Mn2InB2 [#65] by PBEsol → density 8.031 g/cm^3, average nearest-neighbor distance 2.062 angstrom, lattice parameter a 2.863 angstrom, unit-cell parameter b 12.41 angstrom, cell length c 2.866 angstrom, ⟨d⟩ from the In site to its 2 NNs 2.617 angstrom
Na2MnCoAs2 [#115] by MACE-MPA-0 (machine-learned potential) → single-crystal elastic constant C44 18.67 GPa
LaCuNCl [R3m], at 1.5 GPa by HSEsol → calculated minimum direct band gap 3.398 eV
CoNiAu2Sn4 [#12], -1.5% biaxial strain in the (001) plane by WC → N(E) within ~0.2 eV of E_F 0.520 states/eV per atom, total energy per atom referenced to zero strain 4.173 meV per atom, average in-plane normal stress (+ tensile, − compressive) -2.243 GPa
Ti4CN3 [C2/m] by MACE-MPA-0 (machine-learned potential) → Hill-averaged shear modulus G_H 192.9 GPa, Hill-averaged Young's modulus 467.8 GPa
Ga2TeSe [#160] by PBE+D3 → Hill-averaged shear modulus G_H 17.64 GPa, Hill-averaged Young's modulus 43.50 GPa, single-crystal elastic constant C11 76.51 GPa, single-crystal elastic constant C12 21.02 GPa, single-crystal elastic constant C13 11.45 GPa
chalcostibite-type CuSbSe2, -1.5% biaxial strain in the (001) plane by r2SCAN → volume 23.6 Å3/atom
Ta3B2Si [#164] by LDA → volume 13.2 Å3/atom
GeSb2S2Te2 [#160], +1% biaxial strain in the (0001) plane by rVV10 → lowest Γ-point phonon frequency excluding acoustic modes (imaginary reported as negative) 35.41 cm-1
V3Zn2C [#213] by PBE → max. atomic spin moment m_s 0.000 μB
cubic K2TeCl6 [#225] by PBEsol → volume 28.4 Å3/atom [observed: volume 28.96 Å³/atom (diffraction)]
Nb2WMoS8 [#25], on the lattice of Nb2WMoSe8 by LDA (remark: doubtful: the average over energy may be far from the value at the Fermi level itself, and can even change the other way) → N(E) within ~0.4 eV of E_F 0.424 states/eV per atom
AuCuV2Te4 [P-6m2] by AM05 (remark: doubtful: it includes the strain energy of another functional's geometry) → heat of formation 0.02 eV atom⁻¹
Pt2Ir2GeSi3 [#6] by PBE → heat of formation -0.66 eV atom⁻¹
GaB3N3P [P3m1] by r2SCAN+rVV10 → calculated E_gap 0.67 eV
Sr2ZrOsO6 [#123] by PBE → total magnetic moment per atom 0.04 Bohr magnetons per atom